Calculated properties

r²SCAN predicts that antifluorite Rb2S (111) (4.5 Å thick film) has a VBM depth below vacuum of 2.96 eV.

HSE06@PBE predicts that the (100) surface of HfO2 in Pca21 (7.9 Å film) has a VBM depth below vacuum of 8.33 eV.

PBE+D3(BJ) gives a sheet of MgCdCl2Br2 in Cm (3 layers) (remark: doubtful) a VBM depth below vacuum of 7.20 eV.

HSE06@PBE gives a (0001) thin film of LiNbO3 (thickness ≈ 9 Å, H substituted for the outermost Li) a VBM depth below vacuum of 9.05 eV.

HSE gives a sheet of Sn2MgCdO4 (remark: doubtful) a VBM depth below vacuum of 5.98 eV.

HSE06@PBE predicts that a two-dimensional (2D) nanosheet of 3R-MoS2 (4 monolayers) (remark: doubtful) has a VBM depth below vacuum of 5.23 eV. In experiments on MoS2 (2H monolayer, P63/mmc), the ionisation energy is 6.02 eV (monolayer, UPS).

DFT-LDA gives In5P4As (100) in I-4m2, no. 119 (4.2 Å thick film) a VBM depth below vacuum of 5.46 eV.

DFT-LDA predicts that a two-dimensional (2D) nanosheet of Hf2TiS3Se3 in Cm, no. 8 (2 monolayers) has a VBM depth below vacuum of 5.81 eV.

PBE0@PBE predicts that a two-dimensional (2D) nanosheet of rhombohedral BN (1 monolayer) has a VBM depth below vacuum of 7.02 eV.

DFT-LDA predicts that CsPbBr3 (100) in I4/mcm, no. 140 (15.9 Å thick film) has a VBM depth below vacuum of 5.85 eV. In experiments on CsPbBr3 (Pnma), the ionisation energy is 5.8 eV (film).

HSE06@PBE predicts that hexagonal ZnS (10-10) (6.6 Å thick film) has a VBM depth below vacuum of 6.78 eV. In the lab, ZnS (phase not stated) shows an ionisation energy of 7.5 eV (photothreshold).

GGA-PBE predicts that the (010) surface of Cu3In2AlO6 in C2/m (9.6 Å film) has a VBM depth below vacuum of 4.23 eV.

PBE+D3(BJ) predicts that MgZn2S2Se (100) in I-4m2, no. 119 (8.0 Å thick film) has a VBM depth below vacuum of 6.04 eV.

r²SCAN predicts that GeSi2C2Sn (010) in Cm, no. 8 (6.9 Å thick film) has a VBM depth below vacuum of 4.94 eV.

HSE06+D3(BJ) predicts that MgSnO2 (010) in P21/m, no. 11 (5.3 Å thick film) has a VBM depth below vacuum of 5.04 eV.

PW91 gives the (11-20) surface of InAlSb2 in R3m (9.0 Å film) a VBM depth below vacuum of 4.79 eV.

GGA-PBE predicts that GaAlAs2 (100) in Pmn21, no. 31 (12.2 Å thick film) has a VBM depth below vacuum of 5.12 eV.

PBE+D3(BJ) gives wurtzite CdTe (10-10) in P63mc, no. 186 (15.9 Å thick film) a VBM depth below vacuum of 5.23 eV. In the lab, CdTe (F-43m) shows an ionisation energy of 5.9 eV (sum of gap and electron affinity).

GGA-PBEsol gives the neutral V(Ge) defect (site 1 of 2) in a sheet of GeAsSe (supercell of 24 atoms) a VBM depth below vacuum of 4.92 eV.

r²SCAN predicts that InSb (110) (6.9 Å thick film) has a VBM depth below vacuum of 4.80 eV. Measurements on it find an ionisation energy of 4.84 eV (single crystal, (110) face, 1x1 surface).

GGA-PBE predicts that AuYS2 (11-20) in P3m1, no. 156 (11.0 Å thick film) has a VBM depth below vacuum of 4.06 eV.

DFT-LDA predicts that a two-dimensional (2D) nanosheet of 2H-WS2 (3 monolayers) has a VBM depth below vacuum of 5.38 eV. Measurements on WS2 (R3m) find an ionisation energy of 5.74 eV (film, 1 layer).

SCAN gives a two-dimensional (2D) nanosheet of I-Cu2WS4 in I-42m, no. 121 (1 monolayer) a VBM depth below vacuum of 5.89 eV.

r²SCAN gives the neutral V(S) defect (site 1 of 5) in a sheet of In2Ga4SeS5 (supercell of 36 atoms) (remark: doubtful) a VBM depth below vacuum of 5.68 eV.